We ran OFR2 on Co2FeSi (Fm-3m) (-2.4% uniaxial strain along [001]) and found that its magnetic moment per atom is 1.41 μB per atom. Experiment gives unstrained Co2FeSi (Heusler L2_1, Fm-3m) a saturation moment per atom of 1.5 μB (low temperature magnetometry).
When ilmenite nickel(II) titanate is calculated with mBJ (remark: not the ground state), the magnetic moment per atom is 0.40 μB per atom. As measured, it has a saturation moment per atom of 0.446 μB (in a saturating field, 1.5 K, pulsed-field magnetisation).
When NaTlFe2Se4 (C2) is calculated with DFT (r2SCAN) (remark: doubtful: it relaxed to a cell whose proportions differ from the given one's by over 8%), the magnetic moment per atom is 0.00 μB per atom.
When Rh2Co3Ni (C2/m) (+2% uniaxial strain along [001], other dimensions held) is calculated with DFT (PBEsol), the magnetic moment per atom is 1.11 μB per atom.